- MoSnSe₄ (Imm2, #44), on the lattice of ZrSnSe4: hybrid DFT (HSE06) net magnetic moment μ 0.33 μ_B/atom
- YMnCuSb₂ (I4̄m2, #119): MS1 (remark: not the ground state) net magnetic moment μ 0.72 μ_B/atom
- UFeGa₅ (P4/mmm, #123), +3% uniaxial strain along [110]: optB88-vdW net magnetic moment μ 0.00 μ_B/atom
- FeHf2Ga2 (P4/mbm): rSCAN net magnetic moment μ 0.33 μ_B/atom
- ordered MnAl₂.₅Ga₀.₅ (Pbam, #55): hybrid DFT (HSE06) (remark: not the ground state) net magnetic moment μ 0.00 μ_B/atom
- Ti₄CoCu₈Al₃ (P4/mmm, #123), +1.6% biaxial strain in the (001) plane: DFT (r2SCAN) net magnetic moment μ 0.32 μ_B/atom
- Sc3Ti3FeBiSb (P-62m): DFT (r2SCAN) net magnetic moment μ 0.34 μ_B/atom
- FrMnSb (P4/nmm): DFT-LDA net magnetic moment μ 0.00 μ_B/atom
- Sr₃CuTiO₆ (C2/c, #15): hybrid DFT (HSE06) net magnetic moment μ 0.09 μ_B/atom
- CuAu-I-type PtMn, +0.75% uniaxial strain along [100]: hybrid DFT (HSE06) net magnetic moment μ 0.00 μ_B/atom
- Fe₂Pt₇ (P3̄1m, #162), +1.5% uniaxial strain along [0001]: BEEF-vdW net magnetic moment μ 0.96 μ_B/atom
- Ru₃Ir₂Co₂ (R3̄m, #166): DFT (r2SCAN) net magnetic moment μ 0.60 μ_B/atom
- MnPt4Pd3 (I4/mmm): revTPSS net magnetic moment μ 0.61 μ_B/atom
- wurtz-stannite Cu₂FeSiS₄, spins parallel: WC net magnetic moment μ 0.50 μ_B/atom
- trippkeite CuAs₂O₄, +1.5% biaxial strain in the (110) plane: r²SCAN+D3(BJ) net magnetic moment μ 0.14 μ_B/atom; vs lab value: CuAs2O4 (P42/mbc): net moment 0.15 μB/atom (at 1.85 K, by SQUID magnetometry, on randomly oriented crystals)
- TiCo₄Cu (F4̄3m, #216), on the lattice of TiCo4Pt: mBEEF (remark: doubtful) net magnetic moment μ 0.85 μ_B/atom